Computed values

According to optB86b-vdW, Li2ReBr6 in #148 (remark: not the ground state; doubtful) has an effective mass of electrons of 1.64 m0.
According to DFT-PBEsol, BaSr2Mg in #225 (remark: doubtful: two programs disagree under PBEsol) has a resistivity ρ at 300 K of 66.9 μΩ cm.
According to DFT (LDA), MgAu6In in #187 has a cell volume per atom of 17.0 A^3/atom.
At the PBEsol+D3(BJ) level, InGeSbS in #156 shows a calculated direct band gap of 0.531 eV.
At the DFT-PBEsol level, delafossite LaCuO2 ((0001) plane strained biaxially by +1.2%) shows a strain energy per atom of 2.706 meV per atom and an average in-plane stress (σxx + σyy)/2 (tensile > 0) of 2.022 GPa.
According to DFT-PBEsol, Y2ScPt6Pd3 in #12 has a cell volume per atom of 16.3 A^3/atom.
At the hybrid DFT (HSE06) level, CoNiGeSi in #26 shows a near-Fermi-level density of states (DOS, window half-width ≈ 0.2 eV) of 0.151 states/eV per atom.
According to hybrid DFT (HSE06), ZrPdZn2 in #44 has a near-Fermi-level density of states (DOS, window half-width ≈ 0.4 eV) of 0.353 states/eV per atom.
At the PBEsol+DMFT level, SrMo2Si2C in #123 shows a largest paramagnetic-state d-shell local moment at long times of 0.173 μ_B, a maximum short-time (τ = 0) d-shell moment of 1.725 μ_B and an effective mass enhancement of 1.157.
According to MS0, Cu3Co4Ge2 in #164 (remark: doubtful: it includes the strain energy of another functional's geometry) has a formation enthalpy of -0.10 eV atom⁻¹.
According to hybrid DFT (HSE06), LaCoPoO6 in #149 has a cell volume per atom of 13.5 A^3/atom.
According to DFT (r2SCAN), Co2GaGe in Fm-3m (+1.5% biaxial strain in the (001) plane) has a lowest q = 0 optical phonon frequency ν_opt (minus sign if imaginary) of 176.7 1/cm.
At the r²SCAN+D3(BJ)-ATM level, K2MgSiS4 in #121 shows a harmonic mean of the directional hole effective masses of 1.379 m0 and a Γ-point frequency of the computational cell's topmost phonon branch of 515.8 1/cm.
At the BEEF-vdW level, Mg2Ag6B in #225 (cell parameters taken from Mg2Pt6B) shows a near-Fermi-level density of states (DOS, window half-width ≈ 0.2 eV) of 0.239 states/eV per atom.
At the MACE-MPA-0 (machine-learned potential) level, K2NaTa3O9 in P-3m1 shows a Voigt–Reuss–Hill shear modulus of 109.1 GPa, a Hill-averaged Young's modulus of 271.9 GPa, an elastic constant C11 of 318.0 GPa, an elastic constant C12 of 98.39 GPa, an elastic constant C13 of 120.7 GPa and an elastic constant C33 of 294.6 GPa.
At the DFT (r2SCAN) level, Y3PdZn2 in P-3m1 (remark: without LO-TO splitting) shows a top zone-centre optical mode of 171 1/cm.
At the revM06 level, Ba2BiNbO6 in #12 shows a calculated E_gap of 4.95 eV. When Ba2BiNbO6 (double perovskite, R-3) is measured, the band gap is 2.8 eV (film, 300 K, UV-vis-NIR absorption).
At the HISS level, KNa2Ag3SbP in #160 shows an effective mass of electrons of 0.27 m0.
At the DFT (LDA) level, RbSrTlCl6 in #149 (remark: doubtful: it includes the strain energy of another functional's geometry) shows a formation enthalpy of -1.74 eV atom⁻¹.
At the GFN1-xTB (tight binding) level, In3Al2NP4 in R3m (remark: without LO-TO splitting) shows a top zone-centre optical mode of 534 1/cm.
According to DFT (r2SCAN), LaNbO4 in I41/a (-3% uniaxial strain along [001]) (remark: without LO-TO splitting) has a top zone-centre optical mode of 805 1/cm. When unstrained LaNbO4 (monoclinic fergusonite, C2/c) is measured, the highest zone-centre phonon is 803.4 cm⁻¹ (powder, 300 K, Raman spectroscopy).
According to vdW-DF3-opt1, Cd2SiS4 in #121 has a cell volume per atom of 24.0 A^3/atom.
At the PBEsol+SOC level, Zr3SnH in Pm-3m shows a calculated E_gap of 0.00 eV.
According to hybrid DFT (HSE06), cubic Hf3N4 in #220 (ε_[110] = +1.5%, uniaxial) has a calculated direct band gap of 1.917 eV, a strain energy per atom of 2.159 meV per atom and a uniaxial tensile stress (negative in compression) of 4.072 GPa. Measurements on unstrained Hf3N4 (I-43d) find a band gap of 1.8 eV (at an unstated temperature, by x-ray absorption and emission).